Computed values

We ran DFT (PBEsol) on AuZnP3 (C2/m) and found that its lattice parameter along the a axis is 5.969 Å, its lattice parameter b is 14.74 Å, its c lattice constant is 4.612 Å and its lattice angle β of the conventional cell is 117.8 deg.
We ran DFT (PBEsol) on a W-on-Nb substitution (WNb) in Li₂TaNbO₆ (R3, rhombohedral) (1-in-4 replacement) and found that its lattice parameter along the a axis is 5.144 Å, its c lattice constant is 13.76 Å, its average nearest-neighbor distance at the 6-coordinate dopant site is 1.944 Å and its lattice volume change on a per-atom basis is -0.047 %.
We ran DFT (PBE) on a N-on-C substitution (NC) (site 1 of 2) in 4H-SiC (1-in-16 replacement) and found that its lattice parameter along the a axis is 3.098 Å, its c lattice constant is 10.11 Å, its average nearest-neighbor distance at the 4-coordinate dopant site is 1.934 Å and its lattice volume change on a per-atom basis is -0.494 %.
We ran PBE+D3(BJ) on Mg substituting for Tl (next to 3 Te and 1 Tl) in Tl2Ga2Se3Te (P3m1) (12.5% Mg) and found that its lattice parameter along the a axis is 3.971 Å, its c lattice constant is 16.47 Å, its average nearest-neighbor distance at the 4-coordinate dopant site is 2.723 Å and its lattice volume change on a per-atom basis is -1.539 %.
We ran DFT (PBEsol) on L12 Fe3Ga (Pm-3m) and found that its lattice parameter along the a axis is 3.618 Å, its calculated density is 8.319 g/cm^3, its average nearest-neighbor distance ⟨dNN⟩ is 2.558 Å and its shortest interatomic distance is 2.558 Å. Measurements on it find a = 3.679 Å (diffraction).
We ran DFT (PBE) on HgZn₄Se₄Te (Imm2, orthorhombic) and found that its lattice parameter along the a axis is 4.189 Å, its lattice parameter b is 4.189 Å, its c lattice constant is 29.74 Å, its calculated density is 5.763 g/cm^3, its average nearest-neighbor distance ⟨dNN⟩ is 2.538 Å and its shortest interatomic distance is 2.499 Å.
We ran DFT (PBE) on InHCl₂ (P4/mmm, tetragonal) and found that its lattice parameter along the a axis is 5.138 Å, its c lattice constant is 3.773 Å, its calculated density is 3.113 g/cm^3, its average nearest-neighbor distance ⟨dNN⟩ is 2.228 Å and its average distance d_avg from Cl to the 2 nearest atoms is 2.569 Å.
We ran rev-vdW-DF2 on TaMoSe2Te2 (P-6m2) and found that its lattice parameter along the a axis is 3.484 Å and its c lattice constant is 13.45 Å.
We ran DFT (r2SCAN) on InGa2AlAs4 (P-4m2) and found that its lattice parameter along the a axis is 4.083 Å and its c lattice constant is 11.59 Å.
We ran PBE+D3(BJ) on a P-on-S substitution (PS) (site 3 of 4) in ordered W₀.₅Mo₀.₅S₂ (R3m, rhombohedral) ((0001)-oriented, in-plane biaxial strain of +1%, 1 of 16 sites doped) and found that its lattice parameter along the a axis is 3.185 Å, its c lattice constant is 35.16 Å, its average nearest-neighbor distance at the 3-coordinate dopant site is 2.423 Å and its lattice volume change on a per-atom basis is -2.033 %.
When SnGe2SiO8 (P2) is calculated with DFT (PBEsol), the lattice parameter along the a axis is 4.372 Å, the lattice parameter b is 5.377 Å, the c lattice constant is 4.851 Å, the calculated density is 6.118 g/cm^3, the average nearest-neighbor distance ⟨dNN⟩ is 1.846 Å and the lattice angle β of the conventional cell is 90.75 deg.
We ran r²SCAN+D3(BJ) on rhombohedral WS₂ and found that its lattice parameter along the a axis is 3.171 Å, its c lattice constant is 18.56 Å, its calculated density is 7.644 g/cm^3, its average nearest-neighbor distance ⟨dNN⟩ is 2.405 Å and its average layer spacing d_avg is 6.186 Å. As measured, it has a = 3.16, c = 18.45 Å (3R) and a density of 7.73 g/cm³ (3R).